Calculated properties

2H-silicon carbide (P6_3mc), (11-20) biaxial strain, ε = -1% / MACE-MPA-0 (machine-learned potential) / mean atomic volume: 10 Å³ per atom; vs observed: unstrained SiC (P63mc): volume 10.34 Å³/atom (diffraction)
Ag3AlO3 (R32) / DFT-PBEsol / mean atomic volume: 14 Å³ per atom
D019 Ti3Ga (P6_3/mmc), +1.5% strain applied along the [11-20] axis / rev-vdW-DF2 / energy relative to the unstrained structure: 1.011 meV/atom / uniaxial stress (+ tensile, − compressive): 1.647 GPa
In3Au5Se4 (C2/m) / DFT-PBEsol (remark: doubtful) / N(E) within ~0.4 eV of EF: 0.176 states/eV per atom
rhombohedral iron trifluoride / PET-OMat-S (machine-learned potential) / mean atomic volume: 14 Å³ per atom; vs observed: volume 12.98 Å³/atom (diffraction)
SiSn (Pmma), (001) biaxial strain, ε = +1.5% / DFT-PBE (remark: doubtful) / N(E) within ~0.2 eV of EF: 0.061 states/eV per atom
antifluorite Mg2Ge (Fm-3m) / GW (G₀W₀@PBE) / computed band gap Eg: 0.6 eV; vs observed: band gap 0.53 eV (300 K, indirect)
Sc2InN3 (P-3m1), +3% biaxial strain in the (0001) plane, other dimensions held / r²SCAN+D3(BJ) / lowest optical phonon frequency at Γ (imaginary shown as negative): 110.5 cm^-1 / one-third of the trace of the high-frequency dielectric tensor: 8.587
Ca6MnN5 (P6_3/mcm), ferromagnetic (0001) planes stacked antiferromagnetically / DFT-PBEsol / mean atomic volume: 17 Å³ per atom
LaIrGe3 (I4mm) / DFT-PBE / c-axis resistivity–mean free path product: 18.22 10⁻¹⁶ Ω m²
manganese(II) telluride (P6_3/mmc), (0001) biaxial strain, ε = -0.5% / DFT-r2SCAN (remark: doubtful: the result may owe much to the strain of another method's geometry) / max. atomic spin moment ms: 4.097 μB; vs observed: MnTe (P63/mmc): ordered moment 4.62 μB (for Mn, at 2 K, by neutron diffraction, on a single crystal)
Fe3CoPtNi (P4mm) / SevenNet-l3i5 (machine-learned potential) / mean atomic volume: 12 Å³ per atom
NbWMo2S8 (Pmm2), +2.4% strain applied along the [100] axis / GFN1-xTB (tight binding) / mean atomic volume: 17 Å³ per atom
rock-salt titanium monocarbide (Fm-3m), at 10 GPa / GFN1-xTB (tight binding) / mean atomic volume: 9 Å³ per atom; vs observed: TiC (Fm-3m) at ambient pressure: volume 10.13 Å³/atom (diffraction)
PtAg2Au3 (P4mm) / PET-OMat-S (machine-learned potential) / mean atomic volume: 17 Å³ per atom
cesium cobalt trichloride (P6_3/mmc), ferromagnetic configuration / r²SCAN+rVV10 / max. atomic spin moment ms: 2.616 μB; vs observed: CsCoCl3 (P63/mmc): ordered moment 3.11 μB (single crystal, for Co, neutron diffraction)